Simulation summary

La2O3 (space group P6/mmm, hexagonal), (0001)-plane biaxial strain: -1%
functional: PBEsol
remark: without LO-TO splitting
ω_max(Γ): 574 cm^-1
experiment: unstrained La2O3 (P-3m1): highest zone-centre phonon 408 cm⁻¹ (single crystal, Raman spectroscopy)

SnSi3O8 (space group C2, monoclinic)
functional: rigid-ion Morse (force field)
remark: without LO-TO splitting
ω_max(Γ): 1057 cm^-1

CoNbS4, 2D sheet
functional: PBE
E_vac − EF: 5.22 eV

Ba2SnTiO6 (space group P4/mmm, tetragonal), (001)-plane biaxial strain: -0.8%
functional: PBE
calculated band gap Eg: 2.19 eV

Nb2WMo2 (space group R-3m, rhombohedral)
functional: LAK
calculated band gap Eg: 0.00 eV

LiScZr2 (space group Pmm2, orthorhombic), under 6 GPa
functional: vdW-DF-C09
atomic volume: 19.6 Å³/atom

NbMo3 (space group Cmmm)
functional: WC
density of states within about 0.2 eV of the Fermi energy: 0.509 states/eV per atom
avg. Fermi velocity vF: 7.201 10⁵ m/s

HfSi3O8 (space group P-4m2, tetragonal)
functional: PBEsol
heat of formation: -2.91 eV per atom

cubic LaAlO3, [111] axis strained uniaxially by +0.8%
functional: r2SCAN
unit-cell parameter a: 3.790 angstrom
calculated density: 6.523 g/cm³
mean nearest-neighbour distance: 2.050 angstrom
minimum first-shell distance around Al: 1.895 angstrom
longest Al bond length in the first coordination shell: 1.895 angstrom
average lateral strain: -0.146 %
experiment: unstrained LaAlO3 (cubic, Pm-3m): a = 3.792 Å (cubic cell); unstrained LaAlO3 (rhombohedral perovskite, R-3c): density 6.51 g/cm³

Nb3TiO8 (space group P2/m), +1.5% uniaxial strain along [001], other dimensions held
functional: PBEsol
density of states within about 0.4 eV of the Fermi energy: 0.467 states/eV per atom
E(ε) − E(0): 2.306 meV atom⁻¹
uniaxial stress σ (positive in tension): 4.706 GPa

Y3Ag2HgMg3 (space group Amm2, orthorhombic)
functional: r2SCAN
density of states within about 0.2 eV of the Fermi energy: 0.971 states/eV per atom

rock-salt ScN (space group Fm-3m)
functional: WC
atomic volume: 11.2 Å³/atom
experiment: volume 11.39 Å³/atom (diffraction)

CrPS4 (space group C2/m, monoclinic), ferromagnetic order
functional: r2SCAN
remark: doubtful: it includes the strain energy of another functional's geometry
heat of formation: -0.62 eV per atom

Pb2BiVO6 (space group P4/mmm, tetragonal), under 3 GPa
functional: r2SCAN
remark: not the ground state
spin polarisation near the Fermi level: 40.25 %
maximum spin magnetic moment on a single atom: 0.795 μB

Pt3Fe (space group Pm-3m, cubic), fixed Ni3Fe cell
functional: revPBE
density of states within about 0.2 eV of the Fermi energy: 1.040 states/eV per atom
spin polarisation near the Fermi level: -42.57 %
maximum spin magnetic moment on a single atom: 2.569 μB
experiment: unstrained Pt3Fe (Cu3Au type, Pm-3m): ordered moment 3.3 μB (for Fe, 0 K, saturation moment)

KYZr2O6 (space group P4/mmm, tetragonal)
functional: PBEsol
atomic volume: 13.5 Å³/atom